MgSbF$_5$ (P2$_1$/c) by HSE06 -> computed E$_g$ 5.60 eV
Li$_4$CdO$_3$ (R-3m) by HSE06 -> computed E$_g$ 4.13 eV
CuNbO$_3$ (C2/m) by HSE06 -> computed E$_g$ 2.24 eV [measured: band gap = 2.0 eV (monoclinic)]
CaTi$_3$N (P4/mmm) by r2SCAN -> computed E$_g$ 0.00 eV
CsTmCdTe$_3$ (Cmcm) by HSE06 (remark: 4f levels left out) -> computed E$_g$ 2.20 eV [measured: band gap = 2.01 eV (orthorhombic)]
ScSbO4 (Cmmm) by TASK -> computed E$_g$ 2.98 eV
tetragonal SrMoO$_4$ by r²SCAN+rVV10 -> computed E$_g$ 4.12 eV
VO(PO4) (P4/n) by HSE06 -> computed E$_g$ 3.65 eV
Zn$_3$Ta$_2$O$_8$ (C2/c) by r2SCAN -> computed E$_g$ 4.26 eV [measured: band gap = 4.5 eV (powder, UV-Vis diffuse reflectance)]
ZrSnO$_3$ (Amm2) by HSE06 -> computed E$_g$ 2.88 eV
CdInPSe (R3m) by an optimally tuned hybrid with spin-orbit coupling -> computed E$_g$ 1.38 eV
Lu$_8$CuGe$_3$O$_{20}$ (P1) by HSE06 -> computed E$_g$ 1.85 eV
Mg$_7$Au$_2$In (C2/m) by r2SCAN -> computed E$_g$ 0.00 eV
TbAs$_3$S$_6$ (P2$_1$/m) by HSE06 (remark: 4f levels left out) -> computed E$_g$ 1.33 eV
Li$_3$BS$_3$ (Pnma) by HSE06 -> computed E$_g$ 4.11 eV
ThMo$_2$Ge$_2$C (P4/mbm) by r²SCAN+rVV10 -> computed E$_g$ 0.00 eV